First-principles data

At the PBEsol level, AgNbZn2 (P4/mmm, no. 123) shows a bulk modulus B_0 of 137 GPa.

At the mBEEF level, ZrAl2 (P6/mmm) shows a density of states N(E) averaged over approximately E_F ± 0.4 eV of 0.428 states/eV per atom.

Experimentally, BaMoO4 (I41/a) has a highest zone-centre phonon of 892 cm⁻¹ (spontaneous Raman). At the r2SCAN level, BaMoO4 (I4_1/amd, no. 141) (remark: without LO-TO splitting) shows a top zone-centre optical mode of 924 cm-1.

At the LDA level, Cl3Te (Cm, no. 8) shows a lowest zone-center optical phonon frequency (negative if imaginary) of 51.79 cm-1.

According to r2SCAN, Ca2PtAu3 (R-3m) has a ρ of 11.76 g/cc, an average nearest-neighbor distance ⟨d_NN⟩ of 2.939 Å, a lattice parameter a of 5.558 Å, a lattice constant c of 13.72 Å and an Au-site bond length averaged over the 6 nearest neighbours of 2.784 Å.

According to PBEsol, Hg4MgSSe4 (R3m, no. 160) (remark: without LO-TO splitting) has a top zone-centre optical mode of 286 cm-1.

At the r2SCAN level, BaPb2 (P-3m1, no. 164) shows a ρ of 8.029 g/cc, an average nearest-neighbor distance ⟨d_NN⟩ of 3.249 Å, a lattice parameter a of 4.924 Å, a lattice constant c of 5.434 Å and a Pb-site bond length averaged over the 3 nearest neighbours of 3.111 Å.

According to r2SCAN, CaCuIn5 (P4/mmm) has a ΔE_f of -0.3 eV per atom.

According to rVV10, Cd4BrCl7 (Pm) has a conduction-band effective mass of 0.32 m_e.

At the BEEF-vdW level, Ge2LaZn2 (P-3m1, no. 164) shows a ΔE_f of -0.4 eV per atom.

At the TM level, GeN2Sr (I-42d, no. 122) shows a theoretical E_gap of 2.7 eV.

According to HSE12, VPtAl (F-43m) has a theoretical E_gap of 1.2 eV.

At the PBEsol level, Co4FePd (P3m1, no. 156) (in the FeCo4Ni lattice) shows a density of states N(E) averaged over approximately E_F ± 0.2 eV of 1.172 states/eV per atom, a spin polarization near E_F of 4.96 % and a maximum local spin moment of 1.715 μ_B.

According to PBEsol, Cs2Te5 (C2/m, no. 12) (in the Rb2Te5 lattice) (remark: without LO-TO splitting) has a top zone-centre optical mode of 144 cm-1.

At the PBEsol level, Cd5ZnSe4Te2 (P3m1) shows a ΔE_f of -0.5 eV per atom.

According to PBEsol+SOC, Ag2RuW (I-4m2, no. 119) has a density of states N(E) averaged over approximately E_F ± 0.2 eV of 0.616 states/eV per atom.

According to PBEsol, Al6As5P (C222, no. 21) has a theoretical E_gap of 1.3 eV.

According to r2SCAN, ordered In0.375Ga0.625Sb (P3m1, no. 156) has a volume per atom of 31 Å^3/atom.

At the PET-OMat-S (machine-learned potential) level, Ni5Re (P-62m, no. 189) shows a polycrystalline shear modulus in the Voigt-Reuss-Hill approximation of 89.91 GPa, an isotropic Young's modulus in the Voigt–Reuss–Hill (VRH) scheme of 239.1 GPa, an elastic modulus C11 of 382.3 GPa, an elastic modulus C12 of 185.7 GPa, an elastic modulus C13 of 140.5 GPa and an elastic modulus C33 of 408.7 GPa.

According to LDA, Au3NbSSe2Te (Cm, no. 8) has a conduction-band effective mass of 0.26 m_e.

According to SevenNet-l3i5 (machine-learned potential), CrIr3Mn3V (P-6m2, no. 187) has a volume per atom of 13 Å^3/atom.

According to SevenNet-l3i5 (machine-learned potential), Hf4SnPbAs6 (I-42m) (-0.8% biaxial strain in the (100) plane) has a volume per atom of 20 Å^3/atom.

At the BEEF-vdW level, ScRh3 (Pm-3m) (on the lattice of TaRh3) shows a density of states N(E) averaged over approximately E_F ± 0.2 eV of 0.878 states/eV per atom and a ⟨v_F⟩ of 4.093 10⁵ m/s.

According to r2SCAN+SOC, AuBiRb2 (Cmcm, no. 63) (in the Rb2AgBi lattice) has a theoretical E_gap of 1.1 eV.

Experiment gives S (Fddd) at ambient pressure a volume of 25.76 Å³/atom (298 K, diffraction). At the LDA level, S (Cmme) (at 2 GPa) shows a volume per atom of 20 Å^3/atom.

At the PBEsol+SOC level, AlB2-type ScB2 (P6/mmm) shows a density of states N(E) averaged over approximately E_F ± 0.4 eV of 0.295 states/eV per atom.

At the PBEsol level, BaI6K2Sr (R3, no. 146) ((0001) biaxial strain, ε = -1.5%) shows a lowest zone-center optical phonon frequency (negative if imaginary) of 22.32 cm-1, a ⟨ε_∞⟩ of 3.192, a zero-frequency electronic refractive index (directional average) of 1.787 and a n_e − n_o of 0.005.

At the HSE06 level, Ge3Sn5 (R3m) shows a ΔE_f of 0.1 eV per atom.

According to r2SCAN, MgO4Ru (Pnc2, no. 30) has a lattice parameter a of 5.031 Å, a b of 4.495 Å, a lattice constant c of 5.566 Å, a ρ of 4.997 g/cc and an average nearest-neighbor distance ⟨d_NN⟩ of 1.877 Å.

At the HSE06 level, Ge4NbTi (F222, no. 22) shows a theoretical E_gap of 0.0 eV.

According to r2SCAN, Cu2GaBSe4 (I-4) has a v_t (polycrystal) of 2.670 km/s and a Debye temperature Θ_D from the average sound velocity of 330.4 K.

At the MS0 level, Co4Ni (Immm, no. 71) ((100) biaxial strain, ε = +1.2%) shows a density of states N(E) averaged over approximately E_F ± 0.2 eV of 0.633 states/eV per atom, a spin polarization near E_F of -51.78 % and a maximum local spin moment of 1.772 μ_B.